DFT results

Formula	Space group	Case	Theory	Remark	Result	measured
RhTi8	I4/mmm	-	MACE-MPA-0 (machine-learned potential)	-	average volume per atom 16.4 Å3/atom	-
Ag2AlCu	P4/mmm	-	GGA-PBEsol	-	average volume per atom 14.9 Å3/atom	-
Cu2PbSe3TeZn	Cm	-	SevenNet-l3i5 (machine-learned potential)	-	average volume per atom 26.1 Å3/atom	-
C4H6O2S2	P-1	under 6 GPa	r2SCAN+rVV10	-	calculated Eg^dir 2.618 eV	-
ClPrSe	P4/nmm	-	PBEsol+D3(BJ)	-	net magnetic moment μ 0.67 Bohr magnetons per atom	-
S2SnZn	P63mc	-	HSE	-	calculated band-gap energy 1.56 eV	-
alpha-GeTe	R3m	+4.5% shear strain between [1-100] and [11-20]	OFR2	doubtful: the gap is so narrow that the bands may be crossed or inverted	calculated Eg^dir 0.478 eV	-
Cl6CsFeMn	P312	-	GGA-PBEsol	not the ground state	average volume per atom 29.5 Å3/atom	-
SnSi8C	R3m	at 3 GPa	GFN1-xTB (tight binding)	-	electronic density of states near the Fermi level (within about 0.2 eV) 0.221 states/eV per atom	-
Li4Sc3	I4/mmm	-	GGA-PBEsol	without LO-TO splitting	highest Γ-point phonon frequency 370 cm-1	-
UPt4B	P6/mmm	-	HISS	doubtful: the cells may be in different spin or electronic states, so their differences needn't come from the stated change	electronic density of states near the Fermi level (within about 0.4 eV) 0.269 states/eV per atom; spin polarisation near the Fermi level 3.79 %; largest local spin magnetic moment μ_spin 2.024 Bohr magnetons	-
Al3B5N5P3	P3m1	-	SCAN+rVV10	-	calculated band-gap energy 0.00 eV	-
zinc-blende GaN	-	uniaxial strain ε = -1.6% along [110]	GGA-PBEsol	-	average volume per atom 11.3 Å3/atom	unstrained GaN (P63mc): volume 11.52 Å³/atom (diffraction)
C5Si2Ta2Ti	P3m1	-	r2SCAN+rVV10	-	electronic density of states near the Fermi level (within about 0.2 eV) 0.291 states/eV per atom	-
HgS	R3m	on the lattice of CdS	HSE	-	calculated Eg^dir 0.494 eV	unstrained HgS (P3121): band gap 2.1 eV (red form)
AuZn2	Immm	-	optB88-vdW	doubtful: it relaxed to a cell whose proportions differ from the given one's by over 8%	incompressibility 123 GPa	-
C4H6N4O4	R-3	under 2 GPa	HSE06+D3(BJ)	-	average volume per atom 8.5 Å3/atom	C4H6N4O4 (R-3) at ambient pressure: volume 9.41 Å³/atom (293 K, diffraction)
SrMg4Ge3	P4/mmm	-	MACE-MPA-0 (machine-learned potential)	-	incompressibility 47 GPa	-
HgS2Zn	P63mc	cell parameters taken from HgZnSe2	Stillinger-Weber (force field)	-	c44 25.61 GPa; isotropic Poisson ratio (VRH) 0.273; polycrystalline longitudinal sound velocity 4.133 km/s; aggregate shear-wave velocity VS 2.308 km/s; Debye temperature from elastic constants 260.7 K	-
SrPtAs2	Cmcm	-	PET-OMat-S (machine-learned potential)	-	incompressibility 79 GPa	-
Ag3Bi4La3	I-43d	-	MACE-MPA-0 (machine-learned potential)	-	incompressibility 54 GPa	-
ZrS2O8	C2/m	-	r2SCAN+rVV10	-	harmonic average of the effective mass of holes over crystal directions 4.500 mₑ; median photon energy of the optical transitions 11.11 eV	-
Pt3Sc4Zn	P4/mmm	-	MACE-MPA-0 (machine-learned potential)	-	E_f -1.03 eV/atom	-
Hg4Zn4SeSTe6	P1	-	M08-SO	-	calculated Eg^dir 2.221 eV	-
Ag3O4P	P-43m	-	r2SCAN+D3(BJ)	doubtful: it includes the strain energy of another functional's geometry	E_f -1.13 eV/atom	Ag3O4P (P-43n): formation enthalpy -1005 kJ/mol, or -1.302 eV/atom (298 K)
Al4CuPt5	P4/mmm	cell parameters taken from Ni5CuAl4	GGA-PBEsol	-	electronic density of states near the Fermi level (within about 0.2 eV) 0.341 states/eV per atom; c11 466.9 GPa; c12 495.6 GPa; c13 492.9 GPa; c33 443.4 GPa; c44 206.4 GPa	-
C8H8N2O2	C2/c	under 4.5 GPa	BLYP+D3(BJ)	-	calculated Eg^dir 2.544 eV	-
AsC2MgTa4	P-6m2	-	HSE	-	average volume per atom 14.9 Å3/atom	-
Ti6CrOsRu4	Immm	-	r²SCAN	doubtful	E_f -0.69 eV/atom	-
CrH6Na3	C2/m	-0.5% biaxial strain parallel to (001)	HSE	-	largest local spin magnetic moment μ_spin 2.987 Bohr magnetons; median photon energy of the optical transitions 7.796 eV; strain energy per atom 0.151 meV per atom; average in-plane stress (tensile positive) -0.325 GPa	-
Ta2Te8VW	P3m1	+1.6% biaxial strain parallel to (0001)	PBEsol+DMFT	-	largest local d moment surviving at long times in the paramagnet 0.898 Bohr magnetons; largest equal-time local magnetic moment of any d shell 2.061 Bohr magnetons; m*/m_band 1.340	-
HgTe	F-43m	-1% biaxial strain parallel to (110)	DFT-LDA	-	average volume per atom 33.3 Å3/atom	unstrained HgTe (F-43m): volume 33.50 Å³/atom (diffraction)